With PBEsol+U, we obtain for GeSiO4 [Cmmm] an electron effective mass of 0.34 m0.
Calculations on cubic CsPbI$_{3}$ with TPSS yield a heat of formation of -1.12 eV/atom. In the lab, CsPbI3 (Pnma) shows a formation enthalpy of -538.9 kJ/mol (solution calorimetry in DMSO).
With rigid-ion Morse (force field), we obtain for Ba$_{3}$ZrSn$_{2}$O$_{9}$ [P4/mmm, No. 123] a V/N of 14.3 Å³ per atom.
With GGA-PBE, we obtain for ZrTaCSi [P4/mmm] a crystal density of 8.570 g/cm^3, a ⟨d$_{NN}$⟩ of 2.469 angstrom, a unit-cell parameter a of 3.492 angstrom, a unit-cell parameter c of 4.961 angstrom and a mean bond length between the Zr site and its 6 nearest neighbours of 2.473 angstrom.
Calculations on ScGa2AlO6 [R3] (on the lattice of ScIn2AlO6) with HSE03 yield a computed band-gap energy of 4.14 eV.
Calculations on VO$_{2}$(R) (with the lattice vectors of TiO$_{2}$) with GGA-PBEsol yield a magnetic moment per atom of 0.33 μ_B/atom.
Calculations on ordered Ga$_{0.5}$Al$_{0.5}$Sb [R3m, No. 160] with PET-OMat-S (machine-learned potential) yield a G$_{Hill}$ of 29.05 GPa, a Young's modulus E in the Hill approximation of 72.51 GPa, a C$_{11}$ of 91.70 GPa, a C$_{12}$ of 28.60 GPa, a C$_{13}$ of 23.31 GPa and a C$_{33}$ of 97.65 GPa.
Calculations on FeCo$_{2}$NiB$_{4}$ [Pm, No. 6] (-1% biaxial strain parallel to (010)) with PET-OMat-S (machine-learned potential) yield a V/N of 7.8 Å³ per atom.
With GGA-PBEsol, we obtain for IrNi$_{2}$CuAl$_{2}$ [P-4m2, No. 115] a crystal density of 7.938 g/cm^3, a ⟨d$_{NN}$⟩ of 2.431 angstrom, a unit-cell parameter a of 4.148 angstrom, a unit-cell parameter c of 5.192 angstrom and a mean bond length between the Ni site and its 10 nearest neighbours of 2.671 angstrom.
Calculations on TiTa [Pm-3m, No. 221] with EAM (force field) yield a total energy with respect to the P-3m1 structure of 32.27 meV per atom.
Calculations on Cd$_{3}$In [Pm-3m, No. 221] with r²SCAN yield a V/N of 22.7 Å³ per atom.
With PET-MAD-S 1.6 (machine-learned potential), we obtain for Ga$_{2}$AlN$_{3}$ [I-4m2, No. 119] a bulk modulus of 196 GPa.
Calculations on Ga$_{5}$AlN$_{6}$ [Cm, No. 8] (+1.5% biaxial strain parallel to (100)) with RPBE yield a computed direct gap E$_{g}$,dir of 1.764 eV.
Calculations on zinc-blende InP (-1% biaxial strain parallel to (001)) with GFN1-xTB (tight binding) yield a strain energy per atom of 1.293 meV per atom and an average in-plane stress (tensile positive) of -0.786 GPa.
With GGA-PBEsol, we obtain for ordered Cd$_{0.5}$Hg$_{0.25}$Zn$_{0.25}$S [P3m1, No. 156] (P3m1 atomic arrangement with 10% mixed pairs) a heat of formation of -0.54 eV/atom.
With SCAN, we obtain for LaNi$_{4}$Cu [P-6m2, No. 187] a magnetic moment per atom of 0.17 μ_B/atom.
With PET-OMat-S (machine-learned potential), we obtain for WCo$_{7}$ [Pmm2, No. 25] (+0.5% biaxial strain parallel to (100)) a V/N of 11.5 Å³ per atom.
With GGA-PBE, we obtain for NbMo$_{3}$N$_{4}$ [P-6m2, No. 187] a V/N of 10.3 Å³ per atom.
Calculations on ordered Mg$_{0.25}$Cd$_{0.25}$Zn$_{0.5}$O [Amm2, No. 38] with GGA-PBE yield a computed direct gap E$_{g}$,dir of 0.738 eV.
With r²SCAN, we obtain for MnFe2Si [Fm-3m] (remark: not the ground state) a density of states N(E) averaged over approximately E$_{F}$ ± 0.2 eV of 0.927 states/eV per atom, a mean Fermi speed of 2.567 10⁵ m/s, a spin polarization around the Fermi energy of -20.75 % and a largest local spin magnetic moment μ$_{spin}$ of 2.246 μB.
Calculations on V$_{3}$NbC$_{4}$ [Cmmm, No. 65] with r²SCAN+rVV10 yield a density of states N(E) averaged over approximately E$_{F}$ ± 0.2 eV of 0.473 states/eV per atom.
With HSE06@PBE, we obtain for ordered W$_{0.5}$Mo$_{0.5}$S$_{1.5}$Se$_{0.5}$ [P3m1, No. 156] (-0.5% biaxial strain parallel to (0001)) a computed band-gap energy of 1.22 eV.
With PBE+D3(BJ), we obtain for 1T-HfSe$_{2}$ [P-3m1, No. 164] (applied [11-20]–[0001] shear of +1.2%) (remark: doubtful: the gap is so narrow that the bands may be inverted) a harmonic mean of the directional hole effective masses of 0.364 m0.
With GGA-PBE, we obtain for TiAl$_{3}$C$_{3}$ [P6$_{3}$/mmc, No. 194] (+2% biaxial strain parallel to (0001)) a unit-cell parameter a of 3.376 angstrom, a unit-cell parameter c of 16.16 angstrom, a crystal density of 3.432 g/cm^3, a ⟨d$_{NN}$⟩ of 2.060 angstrom, a shortest bond length from Al to its first coordination sphere of 1.949 angstrom and a first-shell Al bond distance (max.) of 2.062 angstrom.